Within r²SCAN, WMo2 [Fmmm] (+1.5% biaxial strain in the (001) plane) (remark: without LO-TO splitting) is found to have a highest zone-center phonon of 240 cm⁻¹.
Within SevenNet-0 (machine-learned potential), ZrWSe4 [P3m1] (remark: doubtful: it includes the strain energy of another functional's geometry) is found to have a formation energy of -0.87 eV per atom.
Zn5Mg2O7 [Cm] was studied in PBEsol, where its hole mass (harmonic mean over directions) equals 0.622 m_e.
wurtzite BAs [P63mc] was studied in PBEsol (remark: without LO-TO splitting), where its highest zone-center phonon equals 701 cm⁻¹. Experiment gives BAs (zinc blende, F-43m) a highest zone-centre phonon of 698 cm⁻¹ (single crystal, 294 K, Raman spectroscopy).
Within PBEsol, 1T-RhTe2 (under biaxial strain of +1.2% in the (0001) plane) (remark: without LO-TO splitting) is found to have a highest zone-center phonon of 195 cm⁻¹.
Within PW91, TiPtSi [F-43m] (-0.8% biaxial strain in the (001) plane) is found to have an energy relative to the unstrained cell of 1.533 meV/atom and a mean in-plane stress, positive in tension of -1.583 GPa.
Within MACE-MPA-0 (machine-learned potential), Ti2YLaO6 [P4/mmm] (at 9 GPa) is found to have a volume of 11.7 Å³ per atom.
Within PET-OMAD-S (machine-learned potential), TiHfSi2 [P21/m] ([100] axis strained uniaxially by -1.6%) is found to have an energy relative to the unstrained cell of 3.428 meV/atom and a uniaxial stress, positive in tension of -4.464 GPa.
Within PBE, ZnMgSe2 [Cm] is found to have an electron effective mass of 0.15 electron masses.
Within PBE, PtFeP [P-62m] is found to have a volume of 14.0 Å³ per atom.
Hf3ZrO8 [P-42m] (-2% uniaxial strain along [001]) was studied in PET-OMat-S+D3(BJ) (machine-learned potential), where its energy relative to the unstrained cell equals 4.119 meV/atom and its uniaxial stress, positive in tension equals -6.175 GPa.
ScGaGeSiO7 [P1] (-2% biaxial strain in the (001) plane) was studied in PBEsol, where its electron effective mass equals 0.45 electron masses.